Computed values

At the WC level, cobalt metal (Fm-3m) shows a density of states within about 0.2 eV of the Fermi level of 1.195 states/eV per atom, a mean Fermi velocity of 3.685 10⁵ m/s, a spin polarisation near the Fermi level of -73.61 % and a largest spin moment on one atom of 1.718 μB. In experiments on Co (cubic close-packed (fcc), nanocrystalline, Fm-3m), the ordered moment is 1.8 μB (film, 21.6 nm, for Co, 300 K, SQUID magnetometry).
According to DFT (LDA), Sn2Ge5Si (R3m) (-3% (0001) biaxial strain) has a theoretical band gap of 0.0 eV.
According to DFT (PBEsol), WTa (Cmmm) has a density of states within about 0.2 eV of the Fermi level of 0.755 states/eV per atom and a mean Fermi velocity of 6.286 10⁵ m/s.
According to TPSS, W3Nb3C5 (Cm) (uniaxial [100] strain of +2.4%) has a density of states within about 0.4 eV of the Fermi level of 0.410 states/eV per atom.
At the DFT (LDA) level, ZnCaO2 (P3m1) shows a volume of 14 Å³/atom.
According to EAM (force field), antifluorite dimagnesium plumbide (uniaxial [110] strain of -2%) has an energy relative to the unstrained cell of -0.423 meV/atom and a uniaxial stress, positive in tension of 0.246 GPa.
According to PBE+U, VBaO3 (P1) has a formation energy of -2.9 eV/atom.
At the PET-OMAD-S+D3(BJ) (machine-learned potential) level, Ba2CsAsBr2 (P-6m2) (-1.5% (0001) biaxial strain) shows an energy relative to the unstrained cell of 2.578 meV/atom and a mean in-plane stress, positive in tension of -0.734 GPa.
At the DFT (PBEsol) level, Ta2SrBaO6 (Amm2) (lattice parameters set to BaSrRu2O6 values) shows a density of states within about 0.2 eV of the Fermi level of 0.273 states/eV per atom.
At the DFT (PBE) level, an isolated sheet of ZrHfS4 (+2% in-plane uniaxial strain perpendicular to the shortest lattice vector) (remark: doubtful) shows an electron effective mass of 0.46 m_e.
According to DFT (PBEsol), La2FeAlO6 (R-3) (-1.6% biaxial strain in the (0001) plane) (remark: doubtful: the run may have ended in a false, metastable or unconverged electronic or spin state) has a magnetic moment of 0.1 μB/atom.
According to hybrid DFT (HSE06), Ge3Si (P3m1) has a theoretical band gap of 0.7 eV.
According to DFT (PBEsol), ZnCd2MgO4 (Pm) has a formation energy of -1.5 eV/atom.
At the DFT (PBEsol) level, TiNbO4 (Cmmm) shows a density of states within about 0.2 eV of the Fermi level of 0.573 states/eV per atom.
According to DFT (PBE), NiPtFePd (Pmmm) (remark: doubtful) has a mean Fermi velocity of 2.924 10⁵ m/s.
At the DFT (PBE) level, ZrHfSi2O8 (P422) shows a formation energy of -3.0 eV/atom.
At the HSEsol level, monoclinic AlGaO3 (C2/m) shows a theoretical band gap of 5.2 eV. As measured, AlGaO3 (alloy, R-3c) has a band gap of 6.45 eV (film, XPS energy-loss onset).
According to hybrid DFT (HSE06), Mo2S3Te (P3m1) has a theoretical smallest direct gap of 1.158 eV.
According to PET-OMat-S (machine-learned potential), CuNi3Co4 (Pmmm) (uniaxial [010] strain of -1.5%) has an energy relative to the unstrained cell of 1.228 meV/atom and a uniaxial stress, positive in tension of -2.361 GPa.
At the SevenNet-0 (machine-learned potential) level, Co7Fe (P4/mmm) (uniaxial [100] strain of -0.5%) shows a volume of 11 Å³/atom.
According to rev-vdW-DF2, Ga3InSe3S (P3m1) (under 6 GPa) has a hole mass (harmonic mean over directions) of 0.182 m_e.
At the DFT (LDA) level, 3R-molybdenum(IV) telluride shows a volume of 24 Å³/atom. As measured, MoTe2 (P63/mmc) has a volume of 24.96 Å³/atom (diffraction).
According to HSE03, Sc4AlGaN6 (C2) (on the lattice of Sc4AlInN6) has a theoretical smallest direct gap of 2.528 eV.
At the PET-OMAD-S (machine-learned potential) level, wurtzite lithium bromide (P6_3mc) shows an elastic constant C44 of 5.57 GPa, a Poisson's ratio (Hill average) of 0.378, a longitudinal speed of sound in a polycrystal of 3.056 km/s, a transverse speed of sound in a polycrystal of 1.352 km/s and an elastic Debye temperature of 156.4 K. In the lab, LiBr (NaCl structure, Fm-3m) shows a Poisson's ratio of 0.255 (polycrystal, 298 K, Voigt-Reuss-Hill average of single-crystal constants, from single-crystal elastic constants). In the lab, LiBr (NaCl type, Fm-3m) shows a Debye temperature of 267 K (diffraction, from X-ray Debye-Waller factors). In the lab, LiBr (rock salt, Fm-3m) shows a longitudinal speed of sound of 3.624 km/s (295 K, Hill average of single-crystal elastic constants, ultrasonic pulse) and a transverse speed of sound of 2.059 km/s (300 K, Hill average of single-crystal elastic constants, ultrasonic pulse).